Simulation summary

* ZrMn6AlIn3Sn2 (P-6m2), nonmagnetic calculation: MS-PBEl (remark: doubtful: it includes the strain energy of another functional's geometry) energy relative to the FM-initialized state 531.8 meV per Mn atom
* La3SnC2 (I4/mmm): r2SCAN DOS within ~0.2 eV of EF 0.311 states/eV per atom
* ordered GeSe0.25Te0.75 (Pmc21), (001) in-plane biaxial strain of +3%, no out-of-plane cell relaxation: HSE03 calculated bandgap energy 0.73 eV
* Ti2Co (I4/mcm): r2SCAN average volume per atom 14.7 Å3/atom; vs expt.: Ti2Co (Fd-3m): volume = 12.70 Å³/atom (diffraction)
* rhombohedral Lu6MoO12 (R-3): PET-OMat-S (machine-learned potential) (remark: without LO-TO splitting) ω_max(Γ) 737 cm-1
* Ti2TaAlIr4Ru8 (Fmm2): MACE-MPA-0 (machine-learned potential) average volume per atom 14.6 Å3/atom
* Cu2Sn2Te3 (P21/c), at p = 4 GPa: TM DOS within ~0.4 eV of EF 0.317 states/eV per atom
* PdS2O5 (C2/c), under biaxial strain of -1.2% in the (010) plane: rev-vdW-DF2 a 11.45 Å, length of lattice vector b 6.375 Å, c-axis lattice parameter 6.306 Å, mass per unit volume 3.616 g/cm3, mean nearest-neighbour distance 1.604 Å, minimum first-shell distance around S 1.517 Å
* Zr2VGe6 (C222): HSEsol average volume per atom 16.3 Å3/atom
* Al6GaP4As3 (R3m): PET-OMAD-S (machine-learned potential) (remark: without LO-TO splitting) ω_max(Γ) 452 cm-1
* C8H10N2O6 (P1), at p = 3 GPa: evGW0@r²SCAN calculated Eg^dir 5.489 eV
* TiS (P-6m2), at 16 GPa: PBEsol+DMFT highest long-lived on-site d-electron moment in the paramagnetic (PM) phase 0.014 μB, largest unscreened (instantaneous) d-shell local moment 1.581 μB, effective mass enhancement 1.156
* FeCN2 (P63/mmc): PBEsol (remark: not the ground state) net magnetization 0.93 μ_B/atom
* Zr2Ta3Cr (R-3m), on the lattice of Zr2V3Cr: LDA DOS within ~0.2 eV of EF 1.246 states/eV per atom
* Ag2InBS4 (I-4): HSE06 formation energy per atom -0.43 eV per atom
* AsSb5 (Cm), under biaxial strain of -1.6% in the (001) plane: rev-vdW-DF2 average volume per atom 30.5 Å3/atom